First-principles data

TiCu2 (space group P6/mmm) was studied in HSE06, where its volume equals 13.2 Å³ per atom.
LaSc2F3At6 (space group Cm) was studied in PET-MAD-S 1.6+D3(BJ) (machine-learned potential), where its volume equals 28.2 Å³ per atom.
ordered Cd0.4Hg0.6Te (space group R3m) was studied in LDA, where its volume equals 34.0 Å³ per atom.
Within PBEsol, Zr3Cu4Ge2 (space group P-62m) is found to have a volume of 15.5 Å³ per atom.
Within SG4, Cu2SnTe3 (space group Imm2) is found to have a volume of 27.8 Å³ per atom.
SnS3 (space group P4/mmm) was studied in HSE06, where its volume equals 20.2 Å³ per atom.
Zr3SSe3Te2 (space group P3m1) was studied in HSE06+D3(BJ), where its volume equals 24.7 Å³ per atom.
Within HSE06, SrNi2Al3 (space group P6/mmm) is found to have a volume of 17.2 Å³ per atom.
YbCo2 (space group Fd-3m) was studied in SevenNet-0 (machine-learned potential), where its volume equals 15.0 Å³ per atom. When it is measured, the volume is 15.04 Å³/atom (diffraction).
Ga6N2P2SbAs (space group P1) was studied in r²SCAN, where its volume equals 18.4 Å³ per atom.
LaPtZn2 (space group R3m) was studied in PBEsol, where its volume equals 20.6 Å³ per atom.
Pb2CdSnTe4 (space group R3m) was studied in SevenNet-l3i5 (machine-learned potential), where its volume equals 33.1 Å³ per atom.
Within r²SCAN, SrCa2As2 (space group P-3m1) is found to have a volume of 30.7 Å³ per atom.
Nb4Si3GeS4 (space group I-42m) was studied in r2SCAN+D3(BJ), where its volume equals 15.5 Å³ per atom.
Within PBEsol, beta-Cu2HgI4 is found to have a volume of 31.7 Å³ per atom. In experiments on Cu2HgI4 (I-42m), the volume is 32.45 Å³/atom (diffraction).
MnSe (space group I-4m2) was studied in LAK, where its volume equals 26.2 Å³ per atom. Measurements on MnSe (P63mc) find a volume of 24.70 Å³/atom (diffraction).
KScS2 (space group P-3m1) was studied in HISS, where its volume equals 23.1 Å³ per atom. When KScS2 (R-3m) is measured, the volume is 22.76 Å³/atom (292 K, diffraction).
TaMoNb4W6 (space group I4/mmm) was studied in SG4, where its volume equals 16.4 Å³ per atom.
Within PET-OMAD-S+D3(BJ) (machine-learned potential), TiAuIn (space group F-43m) is found to have a volume of 19.7 Å³ per atom.
ZrNbGe2Sb2 (space group P4mm) ((001) biaxial strain, ε = -2%) was studied in PBEsol, where its volume equals 19.1 Å³ per atom.
Within r²SCAN, RbK2NaCl4 (space group P2/m) is found to have a volume of 30.3 Å³ per atom.
Within HSE06, Cu3AuInSn (space group P3m1) is found to have a volume of 16.4 Å³ per atom.
SbSeO (space group I4/mmm) was studied in mBEEF, where its volume equals 19.2 Å³ per atom.
Mo3Rh2Co (space group P-6m2) was studied in PET-OMat-S (machine-learned potential), where its volume equals 14.3 Å³ per atom.